Simulation summary

Experimentally, Mg3P2 (Ia-3) has a formation enthalpy of -464.6 kJ/mol (298 K, relative to white phosphorus). At the DFT-r2SCAN level, trigonal magnesium phosphide (P-3m1, No. 164) shows a formation energy of -0.78 eV/atom.
According to DFT-PBE, CoPdB (Fmmm) (on the lattice of CoNiB) has a density of states within about 0.2 eV of the Fermi level of 0.604 states/eV per atom, a spin polarisation near the Fermi level of -12.84 % and a largest spin moment on one atom of 0.444 μB.
In the lab, unstrained InSb (zincblende, F-43m) shows a highest zone-centre phonon of 179.6 cm⁻¹ (300 K, polarized micro-Raman). At the DFT (LDA) level, wurtzite InSb (P63mc) (+3% biaxial strain in the (11-20) plane) (remark: without LO-TO splitting) shows a highest zone-center phonon of 175 cm-1.
At the rSCAN level, rhombohedral Ru4PbSi3 (R3, No. 146) shows a volume of 14.6 Å³/atom.
At the DFT-PBE level, monoclinic AuSbS2 (C2/m, No. 12) (pressurized to 1 GPa) shows a theoretical band gap of 0.00 eV.
According to HSE06@PBE, NaLi5P2 (P3m1) (-1% biaxial strain in the (0001) plane) has a theoretical band gap of 1.54 eV.
According to WC, rhombohedral Pd4Ni3 (R-3m, No. 166) has a density of states within about 0.2 eV of the Fermi level of 1.613 states/eV per atom, a spin polarisation near the Fermi level of -70.81 % and a largest spin moment on one atom of 0.892 μB.
According to MACE-MPA-0 (machine-learned potential), tetragonal CdZn3O2Te2 (P-4m2, No. 115) has a lowest optical phonon at the zone centre (negative if imaginary) of 17.13 cm⁻¹.
At the MACE-MPA-0 (machine-learned potential) level, orthorhombic Li8BaSrB4O12 (Cmmm, No. 65) shows a bulk modulus of 66 GPa.
At the DFT-PBEsol level, monoclinic C9Si7 (Pm, No. 6) shows a formation energy of 0.39 eV/atom.
According to DFT-PBE, LiCaP (P-62m) has an electron effective mass of 0.35 m_e.
According to PET-MAD-S 1.6 (machine-learned potential), monoclinic SrLa2P2Cl2 (Cc, No. 9) ((001) biaxial strain, ε = -0.5%) has a volume of 26.6 Å³/atom.
According to DFT-PBE, monoclinic YInAs4Al2N8 (Cm, No. 8) has a mean distance from the As site to its 4 nearest neighbours of 2.110 Å.
At the r²SCAN+SOC level, trigonal Ga2Ge2Te5 (P-3m1, No. 164) shows a density of states within about 0.2 eV of the Fermi level of 0.380 states/eV per atom.
According to MACE-MPA-0 (machine-learned potential), tetragonal MgNbC2 (P4/mmm, No. 123) (remark: without LO-TO splitting) has a highest zone-center phonon of 505 cm-1.
At the DFT (LDA) level, orthorhombic Fe2Co3Ni3 (Pmmm, No. 47) (+2.4% axial strain in the [100] direction) shows a density of states within about 0.2 eV of the Fermi level of 0.928 states/eV per atom, a spin polarisation near the Fermi level of -55.05 % and a largest spin moment on one atom of 2.623 μB.